Simulation summary

[RPBE] zinc-blende ZnTe, +0.5% (111) biaxial strain: cell volume per atom = 31.0 Å³ per atom [experiment: unstrained ZnTe (F-43m): volume 28.22 Å³/atom (diffraction)]
[WC] antifluorite K2PtCl6 [Fm-3m]: heat of formation = -1.41 eV/atom [experiment: formation enthalpy -1239 kJ/mol (298 K)]
[PET-OMat-S (machine-learned potential)] TiTaRe2 intermetallic [P4mm]: lowest q = 0 optical phonon frequency ν_opt (minus sign if imaginary) = 115.2 cm-1
[GW (G₀W₀@PBE)] rock-salt LiCl [Fm-3m], at 7.5 GPa: calculated VBM–CBM gap = 9.39 eV [experiment: LiCl (Fm-3m) at ambient pressure: band gap 9.5 eV (approximate, exciton absorption not clearly separated, optical absorption)]
[r2SCAN] LuNiBC [P4/nmm]: heat of formation = -0.68 eV/atom
[PBE] rock-salt potassium bromide [Fm-3m]: incompressibility = 14 GPa [experiment: bulk modulus 15.2 GPa (295 K, average of room-temperature measurements in Landolt-Börnstein)]
[revPBE] Pb2SnS3 [I4/mmm], on the lattice of Pb2SnSe3: calculated lowest direct bandgap = 0.408 eV
[HSE06] InGa2N3 (indium gallium nitride) [P3m1]: calculated lowest direct bandgap = 1.591 eV
[SevenNet-l3i5 (machine-learned potential)] InAlNSb [R3m]: Hill-averaged shear modulus GH = 14.56 GPa, Young's modulus (Voigt–Reuss–Hill average) = 40.55 GPa, stiffness matrix element C11 = 76.29 GPa, stiffness matrix element C12 = 51.22 GPa, stiffness matrix element C13 = 53.05 GPa, stiffness matrix element C33 = 105.5 GPa
[PBEsol] NbCo2Al intermetallic [P4/mmm]: incompressibility = 210 GPa
[HSE06@PBE] K2Te [Fm-3m]: calculated VBM–CBM gap = 2.93 eV
[r2SCAN] bcc elemental sodium: electron-phonon coupling strength λ = 0.163, electronic mean free path at T = 300 K = 47.50 nm [experiment: electron–phonon coupling constant 0.16 (recommended thermodynamic lambda)]